Q: What does PBEsol give for a Ge(N) center (site 1 of 4) in YSc2N3 (P2/m, monoclinic) (8.33% Ge)?
A: The unit cell dimension a is 5.717 angstrom, the lattice constant b is 3.309 angstrom, the c-axis lattice parameter is 8.187 angstrom, the average nearest-neighbor distance at the 6-coordinate dopant site is 2.537 angstrom and the relative change in volume per atom is 5.496 %.

Task: estimate the PBE+D3(BJ) result for Sn2S3Te (P3m1).
Answer: unit cell dimension a 3.743 angstrom and c-axis lattice parameter 12.08 angstrom

Q: What does PBEsol give for a thin film exposing the (0001) face of Cu2Al3 (about 10 Å thick)?
A: The unit cell dimension a is 4.101 angstrom, the average nearest-neighbor distance ⟨d_NN⟩ is 2.490 angstrom and the height difference Δz between the highest and lowest atoms is 8.552 angstrom.

Measurements on ZnS (R3m) find a = 3.82, c = 46.8 Å (15R, hexagonal axes).
Task: estimate the r2SCAN result for 15R-zinc(II) sulfide.
Answer: unit cell dimension a 3.810 angstrom and c-axis lattice parameter 46.74 angstrom

Task: estimate the PBE+D3(BJ) result for V substituting for Mo (next to 3 S and 3 Se) in Mo2SSe2Te (P3m1) (8.33% V).
Answer: unit cell dimension a 3.300 angstrom, c-axis lattice parameter 25.33 angstrom, average nearest-neighbor distance at the 6-coordinate dopant site 2.429 angstrom and relative change in volume per atom -0.598 %

Q: What does PBEsol give for GeSi5N8 (Pm, monoclinic)?
A: The unit cell dimension a is 7.676 angstrom, the lattice constant b is 2.938 angstrom and the c-axis lattice parameter is 7.703 angstrom.

Q: What does PBEsol give for P substituting for C (next to 4 Si) in SnSi3C2Ge2 (R3m) (25% P)?
A: The unit cell dimension a is 3.696 angstrom, the c-axis lattice parameter is 36.52 angstrom, the average nearest-neighbor distance at the 4-coordinate dopant site is 2.290 angstrom and the relative change in volume per atom is 6.873 %.

Task: estimate the PBEsol result for a Pb(In) center in InGa3Al2N6 (P-4m2, tetragonal) (1 in 4).
Answer: unit cell dimension a 3.216 angstrom, c-axis lattice parameter 13.68 angstrom, average nearest-neighbor distance at the 4-coordinate dopant site 2.227 angstrom and relative change in volume per atom 1.017 %

Task: estimate the PBEsol result for CaMgO4 (P21/c, monoclinic).
Answer: unit cell dimension a 5.110 angstrom, lattice constant b 5.020 angstrom, c-axis lattice parameter 5.170 angstrom, density ρ 3.215 g/cm3, average nearest-neighbor distance ⟨d_NN⟩ 1.718 angstrom and ∠(a, c) of the conventional cell 91.04 °

Q: What does PBE give for a S(C) center (next to 3 Nb and 3 Ti) in Ti3NbAl2C2 (P3m1, trigonal) (1 in 8)?
A: The unit cell dimension a is 3.103 angstrom, the c-axis lattice parameter is 13.88 angstrom, the average nearest-neighbor distance at the 6-coordinate dopant site is 2.297 angstrom and the relative change in volume per atom is 2.329 %.

Task: estimate the PBE result for Mg7V (Fm-3m, cubic) (remark: not the ground state).
Answer: unit cell dimension a 8.837 angstrom

Experiment gives SrCu2O3 (Cmmm) a = 3.931, b = 11.563, c = 3.493 Å (powder, diffraction, on the paper's own axes).
Q: What does PBEsol give for SrCu2O3 (Cmmm, orthorhombic)?
A: The unit cell dimension a is 3.916 angstrom, the lattice constant b is 11.46 angstrom and the c-axis lattice parameter is 3.498 angstrom.

Task: estimate the PBE+D3(BJ) result for a Sb(Sn) center in TiSnS2Se2 (P2/m, monoclinic) (1 in 4).
Answer: unit cell dimension a 5.761 angstrom, lattice constant b 3.575 angstrom, c-axis lattice parameter 6.405 angstrom, average nearest-neighbor distance at the 6-coordinate dopant site 2.653 angstrom and relative change in volume per atom 0.153 %

Q: What does PBEsol give for Sc2Ga2AlN5 (R-3m, rhombohedral)?
A: The unit cell dimension a is 3.051 angstrom and the c-axis lattice parameter is 36.79 angstrom.

Q: What does r2SCAN give for B2PN (P-4m2, tetragonal)?
A: The unit cell dimension a is 2.903 angstrom and the c-axis lattice parameter is 4.137 angstrom.

Task: estimate the PBE result for aluminium carbide (C2/m, monoclinic) (under +1.2% of biaxial strain in the (11-20) plane).
Answer: unit cell dimension a 5.879 angstrom, lattice constant b 3.343 angstrom and c-axis lattice parameter 8.698 angstrom

Task: estimate the PBE result for In3AlN4 (P3m1, trigonal).
Answer: unit cell dimension a 3.457 angstrom and c-axis lattice parameter 11.29 angstrom

Task: estimate the PBE result for a K(Ba) center in BaZn2 (Imma, orthorhombic) (1 in 8).
Answer: unit cell dimension a 4.515 angstrom, lattice constant b 7.789 angstrom, c-axis lattice parameter 9.864 angstrom, average nearest-neighbor distance at the 18-coordinate dopant site 3.883 angstrom and relative change in volume per atom 0.544 %

Task: estimate the PBE+D3(BJ) result for Sc substituting for V in MoVS3Se (P3m1) (1 in 4).
Answer: unit cell dimension a 3.209 angstrom, c-axis lattice parameter 12.09 angstrom, average nearest-neighbor distance at the 6-coordinate dopant site 2.534 angstrom and relative change in volume per atom 2.342 %

Q: What does PBE give for P substituting for N (next to 3 Nb and 3 Ta) in Ta2NbN3 (P-6m2) (1 in 12)?
A: The unit cell dimension a is 2.993 angstrom, the c-axis lattice parameter is 8.796 angstrom, the average nearest-neighbor distance at the 6-coordinate dopant site is 2.356 angstrom and the relative change in volume per atom is 3.974 %.

Q: What does PBE give for MgZn2O3 (P21, monoclinic)?
A: The unit cell dimension a is 3.300 angstrom, the lattice constant b is 5.258 angstrom and the c-axis lattice parameter is 8.681 angstrom.

Q: What does r2SCAN give for Cd5S2SeTe2 (Cm, monoclinic)?
A: The unit cell dimension a is 7.589 angstrom, the lattice constant b is 4.381 angstrom and the c-axis lattice parameter is 18.12 angstrom.

Q: What does PBEsol give for Ge substituting for Si (next to 2 Co, 2 Ni and 6 Si) in CoNi3Si8 (Cmmm) (6.25% Ge)?
A: The unit cell dimension a is 7.608 angstrom, the lattice constant b is 10.74 angstrom, the c-axis lattice parameter is 3.799 angstrom, the average nearest-neighbor distance at the 10-coordinate dopant site is 2.555 angstrom and the relative change in volume per atom is 1.155 %.

Experimentally, MgSnO3 (R-3) has a = 5.234 Å (rhombohedral).
Task: estimate the PBEsol result for ilmenite-type MgSnO3 (R-3).
Answer: unit cell dimension a 5.279 angstrom and c-axis lattice parameter 14.11 angstrom